Simulation summary

| compound | space group | theory | remark | result | measured |
|---|---|---|---|---|---|
| monoclinic Hg3Tl2Se4 | #15 | AM05 | - | calculated band gap 1.10 eV | optical gap = 1.57 eV (at an unstated temperature) |
| hexagonal GaN | - | BLYP | without LO-TO splitting | top optical phonon 637 cm-1 | highest zone-centre phonon = 692 cm⁻¹ (300 K, inelastic x-ray scattering) |
| PrLuSe3 | Cmcm | DFT-HSE06 | - | energy of formation -2.11 eV/atom | - |
| Cs2HgSe2 | Pbam | vdW-DF2 | - | lattice constant a 8.550 Å; lattice constant b 10.650 Å; lattice constant c 4.915 Å | a = 8.185, b = 10.33, c = 4.711 Å (single crystal, 100 K, single-crystal X-ray diffraction, on the paper's own axes) |
| rock-salt EuSe | - | r2SCAN+D4 | - | isotropic shear modulus 35.0 GPa; isotropic Young's modulus 84.3 GPa; isotropic Poisson's ratio 0.206; elastic constant C11 126 GPa; elastic constant C12 8.6 GPa; elastic constant C13 8.6 GPa | C11 = 116 GPa (cubic, 77 K), C12 = 12 GPa (cubic, 77 K) |
| monoclinic Cu2GeS3 | - | DFT-PBE | - | lattice constant a 6.494 Å; lattice constant b 11.321 Å; lattice constant c 6.537 Å; cell angle β 109.12 degrees | a = 5.3 Å (on the paper's own axes) |
| half-Heusler BiPdGd | - | B3LYP | - | energy of formation -1.14 eV/atom | - |
| orthorhombic ZnYCsSe3 | #63 | HSE06+D3 | - | calculated least direct gap 3.10 eV | band gap = 2.41 eV (orthorhombic, single crystal, (010) face) |
| fluorite CdF2 | Fm-3m | DFT (LDA) | - | highest phonon at Γ with LO-TO splitting 390 cm⁻¹; LO phonon at Γ 390 cm⁻¹ | zone-centre LO phonon = 403 cm⁻¹ (fluorite, 80 K) |
| epsilon-FeSi | P213 | BEEF-vdW | - | net moment 0.00 μB/atom | FeSi (phase not stated): saturation moment per atom = 0.1 μB (5 K, disordered alloy, per Fe atom, magnetisation measurements) |
| AlSb | F-43m | SCAN | - | volume 29.3 Å³/atom | volume = 28.86 Å³/atom (diffraction) |
| rock-salt TiC | Fm-3m | optB88-vdW | - | volume 10.2 Å³/atom | volume = 10.13 Å³/atom (diffraction) |
| trigonal Ni31Si12 | #150 | DFT-r2SCAN | - | isotropic shear modulus 75.7 GPa; isotropic Young's modulus 204 GPa; isotropic Poisson's ratio 0.348; elastic constant C11 340 GPa; elastic constant C12 182 GPa; elastic constant C13 158 GPa | Ni31Si12 (P321): Young's modulus = 177 GPa (average for polycrystalline thin film) |
| rhombohedral CrF3 | #167 | vdW-DF-cx | - | calculated band gap 1.15 eV | - |
| D022 VNi3 | I4/mmm | MS2 | - | volume 10.8 Å³/atom | volume = 11.14 Å³/atom (diffraction) |
| LaNi12B6 | Cmc21 | MS2 | - | lattice constant a 9.519 Å; lattice constant b 7.327 Å; lattice constant c 10.968 Å | a = 9.598, b = 7.414, c = 11.075 Å (diffraction, on the paper's own axes) |